{"formula": "FeAs₂ (iron diarsenide)", "sg": "Pnnm, no. 58", "xc": "PBEsol", "remark": "without LO-TO splitting", "highest optical phonon frequency at Γ [cm^-1]": 342}
{"formula": "hexagonal lanthanum sesquioxide", "case": "at 4 GPa", "xc": "PET-OMAD-S (machine-learned potential)", "remark": "doubtful: it relaxed to a cell whose proportions differ from the given one's by over 8%; without LO-TO splitting", "highest optical phonon frequency at Γ [cm^-1]": 401, "observed": "La2O3 (P-3m1) at ambient pressure: highest zone-centre phonon 408 cm⁻¹ (single crystal, Raman spectroscopy)"}
{"formula": "NaNCO", "sg": "R3m, no. 160", "xc": "PBEsol", "remark": "without LO-TO splitting", "highest optical phonon frequency at Γ [cm^-1]": 2267}
{"formula": "antifluorite Na2Se", "sg": "Fm-3m", "case": "-1.5% uniaxial strain along [001]", "xc": "PBEsol", "remark": "without LO-TO splitting", "highest optical phonon frequency at Γ [cm^-1]": 183}
{"formula": "ZrPtGe (zirconium platinum germanide)", "sg": "F4̄3m, no. 216", "xc": "PBEsol", "remark": "without LO-TO splitting", "highest optical phonon frequency at Γ [cm^-1]": 212}
{"formula": "half-Heusler PtMgSb", "sg": "F4̄3m, no. 216", "xc": "PET-OMAD-S (machine-learned potential)", "remark": "without LO-TO splitting", "highest optical phonon frequency at Γ [cm^-1]": 239}
{"formula": "L12 Pd₃La", "xc": "PET-OMAD-S (machine-learned potential)", "remark": "without LO-TO splitting", "highest optical phonon frequency at Γ [cm^-1]": 220}
{"formula": "TaVMoP₃ (tantalum vanadium molybdenum phosphide)", "sg": "P6̄, no. 174", "xc": "PBEsol", "remark": "without LO-TO splitting", "highest optical phonon frequency at Γ [cm^-1]": 403}
{"formula": "half-Heusler TiPtGe", "sg": "F-43m", "xc": "PET-OMAD-S (machine-learned potential)", "remark": "without LO-TO splitting", "highest optical phonon frequency at Γ [cm^-1]": 245}
{"formula": "B2 ZrRu", "sg": "Pm-3m", "xc": "PBEsol", "remark": "without LO-TO splitting", "highest optical phonon frequency at Γ [cm^-1]": 191}
{"formula": "HfMoN (hafnium molybdenum nitride)", "sg": "P3m1, no. 156", "xc": "PBEsol", "remark": "without LO-TO splitting", "highest optical phonon frequency at Γ [cm^-1]": 572}
{"formula": "Na3As-type trisodium phosphide", "case": "-2% equibiaxial strain in (0001)", "xc": "r2SCAN", "remark": "without LO-TO splitting", "highest optical phonon frequency at Γ [cm^-1]": 262}
{"formula": "rock salt yttrium monosulphide", "sg": "Fm3̄m, no. 225", "case": "at 1.5 GPa", "xc": "LDA", "remark": "without LO-TO splitting", "highest optical phonon frequency at Γ [cm^-1]": 316}
{"formula": "ZrPd₂Si₂ (zirconium palladium silicide)", "sg": "I4/mmm, no. 139", "xc": "PBEsol", "remark": "without LO-TO splitting", "highest optical phonon frequency at Γ [cm^-1]": 532}
{"formula": "c-boron monoarsenide", "case": "at 2.5 GPa", "xc": "PBEsol", "remark": "without LO-TO splitting", "highest optical phonon frequency at Γ [cm^-1]": 705, "observed": "BAs (zinc blende, F-43m) at ambient pressure: highest zone-centre phonon 698 cm⁻¹ (single crystal, 294 K, Raman spectroscopy)"}
{"formula": "marcasite-type ruthenium diarsenide", "sg": "Pnnm, no. 58", "xc": "PET-MAD-S 1.6 (machine-learned potential)", "remark": "without LO-TO splitting", "highest optical phonon frequency at Γ [cm^-1]": 309}